## Sc5SeS5 [C2/m]
DFT (PBEsol) results
V/N: 18.9 Å³ per atom

## Mg3YLu2Ir2Au [Amm2]
r2SCAN meta-GGA results
V/N: 20.4 Å³ per atom

## Ta4GaAlC2 [P-6m2]
r2SCAN meta-GGA results
V/N: 14.2 Å³ per atom

## SrCuAs [P-6m2]
MS-B86bl results
V/N: 22.9 Å³ per atom

## Hf2Nb7C6 [P1]
DFT (PBEsol) results
V/N: 13.0 Å³ per atom

## Al5P2Sb3 [Imm2]
PET-OMat-S (machine-learned potential) results
V/N: 26.0 Å³ per atom

## Sr4In2Au6Sn3Ge5 [Fmm2]
PET-OMAD-S (machine-learned potential) results
V/N: 22.9 Å³ per atom

## Cd2TeSe [P-4m2]
bond-order (force field) results
V/N: 30.6 Å³ per atom

## Zn3Hg3Se4Te2 [Cm]
r2SCAN meta-GGA results
V/N: 27.9 Å³ per atom

## Ti4Nb3MoFe4 [P2/m]
DFT (PBEsol) results
V/N: 14.7 Å³ per atom

## ScSeS [C2/m]
HSE06 hybrid DFT results
V/N: 22.8 Å³ per atom

## RbCuC2 [P4/mmm]
PET-OMat-S (machine-learned potential) results
V/N: 25.6 Å³ per atom
observed: volume 24.47 Å³/atom (diffraction)

## HgZnTe2 [Pmn2_1]
r2SCAN meta-GGA results
V/N: 31.8 Å³ per atom

## Hf2Ti3CN4 [I4mm]
PET-OMat-S (machine-learned potential) results
V/N: 10.7 Å³ per atom

## TiAg8 [I4/mmm]
DFT (PBEsol) results
V/N: 16.7 Å³ per atom

## La4FeRuRh2Ge8 [Cm]
DFT (PBEsol) results
V/N: 19.6 Å³ per atom